First-principles data

Compound & Symmetry & System & lab value & Functional & Remark & Highest Γ-point phonon frequency [cm-1] \\
\hline
SnCdS$_{2}$ & R$\bar{3}$m & - & - & LDA & without LO-TO splitting & 240 \\
MnGaGe & P4/nmm & - & - & r²SCAN & without LO-TO splitting & 256 \\
CaWO4 & I41/a & - & highest zone-centre phonon 912 cm⁻¹ (scheelite, quoted from earlier observation) & HISS & without LO-TO splitting & 979 \\
ordered Ba$_{0.75}$Sr$_{0.25}$GaSi & P$\bar{6}$m2 & uniaxially strained by -2.25% along [0001] & - & PET-MAD-S 1.6 (machine-learned potential) & without LO-TO splitting & 350 \\
ordered K$_{0.5}$Na$_{0.5}$AgC$_{2}$N$_{2}$ & P2/m & at 4 GPa & - & PBE0 & without LO-TO splitting & 2267 \\
rhombohedral bismuth ferrite & R3c & (10$\bar{1}$0) in-plane biaxial strain of +2% & unstrained BiFeO3 (R3c): highest zone-centre phonon 598.84 cm⁻¹ (E mode, highest Raman-active mode) & PET-OMat-S (machine-learned potential) & without LO-TO splitting & 610 \\
In2GaAl2P5 & I-4m2 & +1.5% shear strain between [110] and [001] & - & r²SCAN & without LO-TO splitting & 443 \\
BAl3N2As2 & P3m1 & - & - & HSE & without LO-TO splitting & 795 \\
NiCu$_{4}$ & I4/m & (001) in-plane biaxial strain of +1.2% & - & GGA-PBEsol & without LO-TO splitting & 244 \\
ordered Hg$_{0.4}$Mg$_{0.6}$S$_{0.6}$Te$_{0.4}$ & R3m & - & - & GGA-PBEsol & without LO-TO splitting & 363 \\
ordered Mg$_{0.5}$Hg$_{0.5}$S$_{0.75}$Se$_{0.25}$ & P3m1 & - & - & PBEsol+D3 & without LO-TO splitting & 375 \\
strontium hexafluoroplumbate & R$\bar{3}$m & - & - & r²SCAN & without LO-TO splitting & 547 \\
PbPtO4 & P2/m & - & - & MACE-MPA-0 (machine-learned potential) & without LO-TO splitting & 571 \\
Li$_{2}$NaInCl$_{6}$ & R3 & (10$\bar{1}$0) in-plane biaxial strain of -1.6% & - & GGA-PBEsol & without LO-TO splitting & 294 \\
SnGe & Pmna & -1% uniaxial strain along [010] & - & r²SCAN & without LO-TO splitting & 266 \\
Sr$_{3}$Sc$_{2}$O$_{7}$ & I4/mmm & at the lattice parameters of Ba$_{3}$Sc$_{2}$O$_{7}$ & - & GGA-PBEsol & without LO-TO splitting & 512 \\
BaYZn$_{4}$ & Immm & - & - & r²SCAN & without LO-TO splitting & 165 \\
KNa4CuO2Se & P4/mmm & - & - & GGA-PBEsol & without LO-TO splitting & 654 \\
silver indium selenide & R$\bar{3}$m & (11$\bar{2}$0) in-plane biaxial strain of +1.5% & unstrained AgInSe2 (I-42d): highest zone-centre phonon 219 cm⁻¹ (single crystal, polarised far-infrared reflectivity at room temperature) & LDA & without LO-TO splitting & 168 \\
MoCo$_{2}$ & Cmcm & - & - & HSE & without LO-TO splitting & 296 \\
Mg$_{2}$PbSiSb$_{4}$ & I$\bar{4}$ & (001)-plane biaxial strain: +1.6%, cell clamped out of plane & - & r²SCAN & without LO-TO splitting & 316 \\
ordered Cd$_{0.25}$Zn$_{0.5}$Hg$_{0.25}$Se$_{0.25}$Te$_{0.75}$ & Cm & (001)-plane biaxial strain: +2%, cell clamped out of plane & - & HSE & without LO-TO splitting & 168 \\
zinc blende boron arsenide & - & uniaxially strained by +1.6% along [110] & unstrained BAs (zinc blende, F-43m): highest zone-centre phonon 697.7 cm⁻¹ (single crystal, Raman spectroscopy) & PET-OMat-S (machine-learned potential) & without LO-TO splitting & 686 \\
V$_{3}$Co$_{4}$Zn & R$\bar{3}$m & at the lattice parameters of Ti$_{3}$Co$_{4}$Zn & - & MACE-MPA-0 (machine-learned potential) & without LO-TO splitting & 208 \\